Simulation summary

1. SrCaMgPAs (space group Cmc2₁), (100) plane strained biaxially by +3.6%, remaining dimensions unchanged: HSE06 computed band-gap energy 1.91 eV
2. tetragonal MoB, +1% uniaxial deformation along [001]: r2SCAN unit-cell edge length a 3.108 Å, c 17.14 Å, mass per unit volume 8.569 g cm⁻³, ⟨d_NN⟩ 2.088 Å, minimum first-shell distance around B 1.864 Å, maximum first-shell bond length around boron 1.864 Å [lab value: unstrained MoB (tetragonal, I41/amd): a = 3.11, c = 16.95 Å; unstrained MoB (α, tetragonal, I41/amd): density 8.77 g/cm³ (theoretical density)]
3. LiICl2 (space group P63/mmc): HSE06 unit-cell edge length a 4.090 Å, c 15.21 Å, mass per unit volume 3.086 g cm⁻³, ⟨d_NN⟩ 2.582 Å, minimum first-shell distance around Li 2.673 Å, maximum first-shell bond length around lithium 2.673 Å
4. Sr3Ca3Si10 (space group C2): HSE06 N(E) within ~0.4 eV of E_F 0.307 states/eV per atom
5. B1 PuSb: MACE-MPA-0 (machine-learned potential) V/N 31.0 Å3/atom [lab value: volume 30.39 Å³/atom (diffraction)]
6. Ni₆Al₅Pb intermetallic (space group Cmmm): r2SCAN V/N 12.7 Å3/atom
7. HfTeF₂ (space group Pmmn): SCAN+rVV10 (remark: doubtful: it includes the strain energy of another functional's geometry) formation enthalpy -2.63 eV per atom
8. Pb2CuWO6 (space group C2/m): PBEsol formation enthalpy -1.47 eV per atom
9. Pb2Si3C2Ge3 (space group R3m), on the lattice of Hf2Si3C2Ge3: r2SCAN computed band-gap energy 0.00 eV
10. Mo₂NiCuAl₆ intermetallic (space group Amm2): mBEEF N(E) within ~0.2 eV of E_F 0.411 states/eV per atom
11. PbZn₂O₃ (lead zinc oxide) (space group Immm), P = 5 GPa: PBEsol V/N 12.0 Å3/atom
12. PdTe2 (space group Pa-3): r2SCAN polycrystalline shear modulus in the Voigt-Reuss-Hill approximation 22.85 GPa, modulus of elasticity (Hill average) 62.38 GPa, elastic modulus C11 107.8 GPa, elastic modulus C12 61.57 GPa, elastic modulus C44 22.67 GPa, Hill-averaged Poisson ratio 0.365